Simulation summary

Formula & Symmetry & System & Method & Result & experiment \\
\hline
CdHgZn2Te4 & Cm & - & Stillinger-Weber (force field) & G_VRH 18.60 GPa; Hill Young's modulus EH 49.39 GPa & - \\
MnFeF4 & Cmmm & - & PET-OMat-S (machine-learned potential) & G_VRH 29.88 GPa; Hill Young's modulus EH 80.38 GPa & - \\
KMgNdHg & F-43m & - & PET-OMat-S (machine-learned potential) & G_VRH 11.38 GPa; Hill Young's modulus EH 29.76 GPa; C11 33.12 GPa; C12 22.01 GPa; C44 18.33 GPa; ν_VRH 0.307 & - \\
MnCoPd₃Ni₃ & P-4m2 & - & PET-OMat-S (machine-learned potential) & G_VRH 69.36 GPa; Hill Young's modulus EH 181.0 GPa; C11 206.2 GPa; C12 139.8 GPa; C13 120.7 GPa; C33 218.1 GPa & - \\
SnGe & F-43m & - & GFN1-xTB (tight binding) & G_VRH 22.60 GPa; Hill Young's modulus EH 60.76 GPa; C11 86.24 GPa; C12 54.31 GPa; C44 28.53 GPa & - \\
Fe₉MnPtPd & Pm & - & PET-OMat-S (machine-learned potential) & G_VRH 55.44 GPa; Hill Young's modulus EH 148.0 GPa; ν_VRH 0.335; longitudinal sound speed in the polycrystalline material 4.831 km/s; speed of sound (shear waves, polycrystal) 2.406 km/s; ΘD (elastic) 347.1 K & - \\
RuCuNb₂ & P4/mmm & - & PET-OMat-S (machine-learned potential) & G_VRH 55.87 GPa; Hill Young's modulus EH 152.6 GPa; C11 255.1 GPa; C12 146.5 GPa; C13 173.5 GPa; C33 207.6 GPa & - \\
ordered Mg₀.₇₅Zn₀.₂₅O & Cmmm & - & PET-OMAD-S (machine-learned potential) & G_VRH 107.2 GPa; Hill Young's modulus EH 266.1 GPa; total energy with respect to the P4/mmm structure 0.50 meV/atom; ν_VRH 0.241; longitudinal sound speed in the polycrystalline material 8.415 km/s; speed of sound (shear waves, polycrystal) 4.916 km/s & - \\
stishovite (silicon(IV) oxide) & P4₂/mnm & - & PET-MAD-S 1.6 (machine-learned potential) & G_VRH 221.6 GPa; Hill Young's modulus EH 529.5 GPa; C11 425.6 GPa; C12 176.7 GPa; C13 186.8 GPa; C33 723.1 GPa & shear modulus 220 GPa (stishovite), Young's modulus 536.2 GPa (single crystal, Hill average of measured single-crystal constants), C11 453 GPa (stishovite (rutile structure), 298 K), C12 211 GPa (stishovite (rutile structure), 298 K), C13 203 GPa (stishovite (rutile structure), 298 K), C33 776 GPa (stishovite (rutile structure), 298 K) \\
strontium monoselenide (SrSe) & Fm-3m & in the SrTe lattice & SevenNet-l3i5+D3(BJ) (machine-learned potential) & G_VRH 13.71 GPa; Hill Young's modulus EH 31.87 GPa; C11 30.68 GPa; C12 8.26 GPa; C44 15.68 GPa; ν_VRH 0.162 & - \\
ZrSSe & P-3m1 & - & PBE+D3(BJ) & G_VRH 24.88 GPa; Hill Young's modulus EH 62.25 GPa; C11 126.1 GPa; C12 51.56 GPa; C13 7.54 GPa; C33 49.15 GPa & - \\
B1 beryllium selenide & - & - & r2SCAN & G_VRH 69.24 GPa; Hill Young's modulus EH 166.1 GPa; ΔE relative to the ZB phase 611.0 meV/atom; ν_VRH 0.199; longitudinal sound speed in the polycrystalline material 6.123 km/s & - \\
HfWN₂ & P-6m2 & - & PET-OMat-S (machine-learned potential) & G_VRH 190.1 GPa; Hill Young's modulus EH 472.6 GPa; C11 561.0 GPa; C12 146.6 GPa; C13 185.5 GPa; C33 608.5 GPa & - \\
zinc blende silver monochloride & - & - & GFN1-xTB (tight binding) & G_VRH 5.48 GPa; Hill Young's modulus EH 15.74 GPa; C11 45.62 GPa; C12 39.16 GPa; C44 7.81 GPa & AgCl (Fm-3m): shear modulus 8.03 GPa (isotropic average of measured elastic constants), Young's modulus 20 GPa \\
Al2PAs & R3m & - & PET-MAD-S 1.6 (machine-learned potential) & G_VRH 43.15 GPa; Hill Young's modulus EH 108.1 GPa; C11 138.7 GPa; C12 44.21 GPa; C13 35.17 GPa; C33 149.3 GPa & - \\
cinnabar mercury(II) telluride & - & - & PET-MAD-S 1.6+D3(BJ) (machine-learned potential) & G_VRH 12.69 GPa; Hill Young's modulus EH 31.81 GPa; C11 34.23 GPa; C12 7.36 GPa; C13 18.41 GPa; C33 44.69 GPa & HgTe (F-43m): shear modulus 14.7 GPa, Young's modulus 39.4 GPa (290 K, Hill average from single-crystal stiffnesses) \\
HfPtSi & Pnma & - & SevenNet-l3i5 (machine-learned potential) & G_VRH 55.76 GPa; Hill Young's modulus EH 152.3 GPa & - \\
TaNb₂W₃ & P1 & - & PET-OMat-S (machine-learned potential) & G_VRH 66.79 GPa; Hill Young's modulus EH 182.6 GPa; frequency of the highest optical mode at Γ in the computed cell 236.5 cm^-1; E − E(Amm2 ordering) -3.666 meV/atom; ν_VRH 0.367; longitudinal sound speed in the polycrystalline material 4.624 km/s & - \\
niobium monophosphide (NbP) & I4₁md & - & LDA & G_VRH 114.2 GPa; Hill Young's modulus EH 290.0 GPa; C11 358.6 GPa; C12 180.1 GPa; C13 134.9 GPa; C33 292.9 GPa & C11 350 GPa (tetragonal non-centrosymmetric, single crystal, 77 K, ultrasound pulse-echo), C33 280 GPa (tetragonal, 1.8 K, ultrasound pulse-echo with density) \\
IrCu2 & P-3m1 & - & PET-OMAD-S (machine-learned potential) & G_VRH 87.97 GPa; Hill Young's modulus EH 231.8 GPa; C11 385.3 GPa; C12 167.8 GPa; C13 120.0 GPa; C33 334.4 GPa & - \\
Sc₂Al₂C₂Ge & R3m & - & SevenNet-0 (machine-learned potential) & G_VRH 16.43 GPa; Hill Young's modulus EH 46.84 GPa; C11 117.7 GPa; C12 110.6 GPa; C13 70.28 GPa; C33 214.8 GPa & - \\
Ti₃Zn & Pm-3m & in the Ti₃Au lattice & MACE-MPA-0 (machine-learned potential) & G_VRH 36.92 GPa; Hill Young's modulus EH 97.36 GPa; C11 111.7 GPa; C12 78.14 GPa; C44 62.14 GPa; ν_VRH 0.318 & - \\
Cd₃ZnSeTe₃ & R3m & - & Stillinger-Weber (force field) & G_VRH 23.21 GPa; Hill Young's modulus EH 60.15 GPa; C11 82.41 GPa; C12 33.70 GPa; C13 30.84 GPa; C33 85.84 GPa & - \\
Hg₆SSe₄Te & P3m1 & - & MACE-MPA-0 (machine-learned potential) & G_VRH 13.01 GPa; Hill Young's modulus EH 35.16 GPa; C11 58.05 GPa; C12 34.23 GPa; C13 26.43 GPa; C33 65.17 GPa & - \\